DFT results

## CaSrZrSnO6 in F-43m
PBEsol results
E_form: -2.80 eV per atom

## InTe in P-6m2
PET-OMat-S+D3(BJ) (machine-learned potential) results
remark: without LO-TO splitting
ω_max(Γ): 201 cm-1

## In5N2P3 in Imm2, uniaxial strain ∥ [100]: -2.25%, transverse dimensions constant
MACE-MPA-0 (machine-learned potential) results
energy difference ΔE with respect to the unstrained lattice: 4.130 meV/atom
axial stress under uniaxial loading (tensile positive): -2.739 GPa

## CuSbCl4 in C2/m
LDA results
average electron effective mass: 0.63 m₀

## K3CoF6 in Fm-3m
PBE+rVV10L results
total magnetic moment per atom: 0.40 μ_B/atom

## HfTiN2 in P-6m2
PET-MAD-S 1.6 (machine-learned potential) results
remark: without LO-TO splitting
ω_max(Γ): 681 cm-1

## chalcopyrite BeSiN2, uniaxial strain ∥ [001]: -0.8%
PBEsol results
volume per atom: 8.3 Å³/atom
experimental value: unstrained BeSiN2 (Pna21): volume = 8.36 Å³/atom (diffraction)

## Li2HfO3 in C2/m, +1% (001) biaxial strain
LDA results
volume per atom: 10.3 Å³/atom

## MgHgSeTe in R3m, uniaxial strain ∥ [1-100]: -1.5%
PBEsol results
mean transverse strain ε_trans: 0.540 %

## WS2, freestanding sheet, +4.5% uniaxial strain along the shortest lattice vector, other dimensions fixed
Stillinger-Weber (force field) results
energy difference ΔE with respect to the unstrained lattice: 21.32 meV/atom
uniaxial stress (tension positive): 5.157 N/m

## Sr2MnReSb4 in I-4m2, with the lattice vectors of Sr2MnReBi4
LDA results
total magnetic moment per atom: 0.34 μ_B/atom

## RuCo2Ni in P3m1
MACE-MPA-0 (machine-learned potential) results
G_Hill: 103.6 GPa
Young's modulus E in the Hill approximation: 266.8 GPa
elastic stiffness coefficient c11: 374.4 GPa
elastic stiffness coefficient c12: 166.7 GPa
elastic stiffness coefficient c13: 102.5 GPa
elastic stiffness coefficient c33: 392.2 GPa

## CO2 in Fm-3m
MACE-MPA-0 (machine-learned potential) results
total-energy difference E − E_P6222: 2247 meV/atom

## Mn2HfCrO6 in Pmm2
r²SCAN results
total magnetic moment per atom: 0.00 μ_B/atom

## MnSiN2 in Cm, -4.5% uniaxial strain along [001]
HSEsol results
maximum site-projected spin moment: 3.891 Bohr magnetons

## antifluorite Li2Te in Fm-3m
r2SCAN+D3(BJ) results
elastic stiffness coefficient c44: 23.47 GPa
Poisson's ratio (Hill): 0.210
polycrystalline longitudinal elastic wave velocity vl: 4.001 km s⁻¹
polycrystalline shear wave velocity: 2.425 km s⁻¹
elastic-constant Debye temperature TD: 282.6 K